Calculations on a nanosheet of Bi1 Ge1 Sb1 Se4 with GGA-PBEsol (remark: doubtful) yield a WF of 4.92 eV. Calculations on a (10-10) slab of N1 Ta1 (P63/mmc, No. 194) (7.7 Å slab) with AM05 yield a density of states within about 0.2 eV of the Fermi energy of 0.394 states/eV per atom. With LAK, we obtain for a (11-20) slab of Ge2 Se1 Sn1 Te2 (P3m1, No. 156) (6.3 Å slab) an ionization energy of 4.96 eV. With GGA-PBE, we obtain for a (001) slab of orthorhombic SrSnO3 (Pnma, No. 62) (5.8 Å slab) an ionization energy of 5.22 eV. Experiment gives SrSnO3 (Pnma) an ionisation energy of 7.923 eV (film, 11 nm, in situ UPS). With GGA-PBE, we obtain for a (110) slab of thortveitite-type Y2Si2O7 (16.3 Å slab) an electron affinity of 2.07 eV. With r2SCAN+D3(BJ), we obtain for a (100) slab of In2 O3 (C2/m, No. 12) (19.3 Å slab) (remark: doubtful: it includes the strain energy of another functional's geometry) a surface energy per unit area of 0.86 J/m2. Calculations on a nanosheet of ordered In0.75Ga0.25Se (Pm, No. 6) (thickness 1 layer) with PBE+D3(BJ) yield an electron band mass of 0.18 m0. With GGA-PBEsol, we obtain for a (010) slab of Cd1 Hg2 Te3 (Imm2, No. 44) (6.9 Å slab) an ionization energy of 5.11 eV.